Computed values

Q: What does DFT (PBEsol) give for Tl₂Ag₃InTe₄ (No. 31)?
A: The volume is 28.6 Å³/atom.

Task: estimate the r2SCAN+rVV10 result for CsK2Au3S3 (Cmcm).
Answer: volume 28.5 Å³/atom

Q: What does r2SCAN+rVV10 give for Zr2IBr3 (Cm)?
A: The volume is 27.7 Å³/atom.

Q: What does DFT (r2SCAN) give for TlSb₂O₆ (No. 162)?
A: The volume is 14.2 Å³/atom.

Task: estimate the DFT (r2SCAN) result for Li6Tc4O17 (P1) (no spin).
Answer: volume 12.5 Å³/atom

Q: What does DFT (PBE) give for Nd₂CoAl₆ (No. 225)?
A: The volume is 19.2 Å³/atom.

Q: What does DFT (r2SCAN) give for indium(III) tungstate (No. 13)?
A: The volume is 12.4 Å³/atom.
As measured, In2W3O12 (Pbcn) has a volume of 18.38 Å³/atom (diffraction).

Q: What does r2SCAN+U give for LiMnFeO₄ (No. 8)?
A: The volume is 9.9 Å³/atom.

Task: estimate the r2SCAN+rVV10 result for RbGaSnTe₄ (No. 40).
Answer: volume 38.8 Å³/atom

Task: estimate the DFT (r2SCAN) result for Ba₂BiCoO₆ (No. 12).
Answer: volume 14.6 Å³/atom

Q: What does DFT (r2SCAN) give for Li₃Pd₂Tl (No. 189)?
A: The volume is 15.7 Å³/atom.

Task: estimate the DFT (r2SCAN) result for Ti2FeCo2Sb2 (P-4m2).
Answer: volume 15.2 Å³/atom

Task: estimate the r2SCAN+U result for nickel titanium oxide (No. 1).
Answer: volume 10.3 Å³/atom
In experiments on NiTiO3 (R-3), the volume is 10.08 Å³/atom (diffraction).

Q: What does DFT (r2SCAN) give for ordered VGa₂.₅Al₀.₅ (No. 123)?
A: The volume is 14.3 Å³/atom.

Q: What does DFT (r2SCAN) give for La₂ZrAl₃ (No. 194)?
A: The volume is 24.4 Å³/atom.

Task: estimate the DFT (PBE) result for AgF₄ (No. 64).
Answer: volume 16.7 Å³/atom